formula, space group, system, lab value, theory, volume [Å³ per atom]
cubic BAs, -, -, volume 13.63 Å³/atom (diffraction), r2SCAN+rVV10, 14
cubic C1 Nb1, F-43m, -0.75% uniaxial strain along [111], unstrained C1 Nb1 (Fm-3m): volume 11.16 Å³/atom (diffraction), r²SCAN, 14
CaF2-type PtAl2, -, +1% biaxial strain in the (001) plane, unstrained PtAl2 (Fm-3m): volume 17.20 Å³/atom (diffraction), MEAM (force field), 18
LiBF4, P-43m, -, "LiBF4 (P3121): volume 12.67 Å³/atom (200 K, diffraction)", rSCAN, 9
L10 AuNi, -, -, -, PBE, 14
Hf3TiAl2C2, P3m1, -, -, r²SCAN, 16
Ni4CuAl3, P4/mmm, -, -, PBEsol, 11
NbNiAl2, I-4m2, +1.5% biaxial strain in the (001) plane, -, PBEsol, 15
rhombohedral I1 In1 Li1 P1, R3m, at 0.5 GPa, -, PET-OMat-S (machine-learned potential), 26
ZrGeO4, Cmmm, -, ZrGeO4 (I41/a): volume 10.41 Å³/atom (diffraction), SevenNet-0 (machine-learned potential), 11
hexagonal CrSi2, -, at 4.5 GPa, CrSi2 (P6422) at ambient pressure: volume 12.02 Å³/atom (diffraction), PET-OMAD-S (machine-learned potential), 11
hexagonal B1 O4 Sb1, P6_422, -, -, revTPSS, 15
monoclinic Hf2 La1 O7 Sc1, C2, -, -, MACE-MPA-0+D3(BJ) (machine-learned potential), 16
hexagonal Ba3 Nb2 O9 Sr1, P6_3/mmc, -, volume 16.33 Å³/atom (diffraction), PET-OMat-S (machine-learned potential), 17
luzonite Ga0.75Al0.25As, P-43m, at 2 GPa, -, r²SCAN, 22
Ti3VB4, Pm, +1% biaxial strain in the (001) plane, -, vdW-DF2, 11